Simulation summary

Task: estimate the DFT-PBE result for tetragonal LiMgMn$_2$Te$_4$ in No. 121.
Answer: average volume per atom 31.3 Å3/atom

Task: estimate the DFT (r2SCAN) result for tetragonal KVO$_2$ in No. 122.
Answer: average volume per atom 15.5 Å3/atom

Q: What does r²SCAN+rVV10 give for triclinic Co$_2$O$_2$(OH)$_2$·H$_2$O in No. 1?
A: The average volume per atom is 7.1 Å3/atom.

Task: estimate the DFT (r2SCAN) result for LaGd2Au2 in Pbam.
Answer: average volume per atom 27.1 Å3/atom

Q: What does DFT (r2SCAN) give for orthorhombic lanthanum hafnium oxynitride in No. 46?
A: The average volume per atom is 13.9 Å3/atom.

Task: estimate the DFT-PBE result for monoclinic sodium orthoniobate in No. 13.
Answer: average volume per atom 12.5 Å3/atom
In the lab, Na3NbO4 (C2/m) shows a volume of 12.16 Å³/atom (20 K, diffraction).

Task: estimate the DFT (r2SCAN) result for tetragonal Mn$_2$Fe$_2$Cu in No. 129.
Answer: average volume per atom 12.7 Å3/atom

Task: estimate the DFT (r2SCAN) result for tetragonal Cs$_5$AuSn$_4$ in No. 82 (NSP calculation).
Answer: average volume per atom 49.4 Å3/atom

Q: What does DFT (r2SCAN) give for LiCaAlN2 in P21/c?
A: The average volume per atom is 11.4 Å3/atom.

Q: What does DFT (r2SCAN) give for KPd3Pb5 in P6/mmm?
A: The average volume per atom is 26.6 Å3/atom.

Task: estimate the r²SCAN+rVV10 result for triclinic BaGa$_2$SiTe$_6$ in No. 1.
Answer: average volume per atom 33.2 Å3/atom

Task: estimate the DFT (r2SCAN) result for PbNi3O6 in C2/m.
Answer: average volume per atom 12.3 Å3/atom

Q: What does DFT-PBE give for tetragonal Li$_2$(N$_3$)Cl in No. 115?
A: The average volume per atom is 16.7 Å3/atom.

Task: estimate the r²SCAN0 result for cubic sodium magnesium fluoride.
Answer: average volume per atom 11.5 Å3/atom
Experiment gives NaMgF3 (Pnma) a volume of 11.18 Å³/atom (293 K, diffraction).

Q: What does r²SCAN+rVV10 give for monoclinic Y(CO$_3$)(OH)·H$_2$O in No. 9?
A: The average volume per atom is 9.6 Å3/atom.

Task: estimate the DFT (r2SCAN) result for orthorhombic LaYPdTe$_2$S in No. 63.
Answer: average volume per atom 25.9 Å3/atom